Task: estimate the HSE06+D3(BJ) result for ordered In0.5Ga0.5SeI [No. 1].
Answer: calculated band gap 1.99 eV

Task: estimate the RS-DDH result for Li5HBr3F [No. 8].
Answer: calculated band gap 6.74 eV

Q: What does DFT-HSE06 give for Ta4ZrVN6 [P-6]?
A: The calculated band gap is 0.00 eV.

Task: estimate the DFT-HSE06 result for V2CaO6 [No. 12].
Answer: calculated band gap 4.44 eV

Task: estimate the HISS result for CoNbSi [No. 189].
Answer: calculated band gap 0.00 eV

Task: estimate the DFT-HSE06 result for Ga2S3 [I41md].
Answer: calculated band gap 3.75 eV
Experimentally, Ga2S3 (monoclinic, Cc) has a band gap of 3.05 eV (single crystal, 300 K, thermoreflectance).

Q: What does HSE12s+SOC give for InCa3O [No. 221]?
A: The calculated band gap is 0.00 eV.

Q: What does SCAN give for TaZr2SiC4 [No. 156]?
A: The calculated band gap is 0.00 eV.

Q: What does rev-vdW-DF2 give for Sb2Se2Te [No. 166] (-1% uniaxial strain along [0001]) (remark: doubtful: the gap is so narrow that the bands may be crossed or inverted)?
A: The calculated band gap is 0.13 eV.

Task: estimate the B1WC result for Ga2O3 [No. 148] (at 9 GPa).
Answer: calculated band gap 4.75 eV
Measurements on Ga2O3 (β) at ambient pressure find a band gap of 4.6 eV (bulk sample, REELS).

Q: What does HSE06+D3 give for orthorhombic SiS2?
A: The calculated band gap is 4.07 eV.

Q: What does DFT (LDA) give for AuYSe2 [No. 166] (on the lattice of YAuS2)?
A: The calculated band gap is 1.03 eV.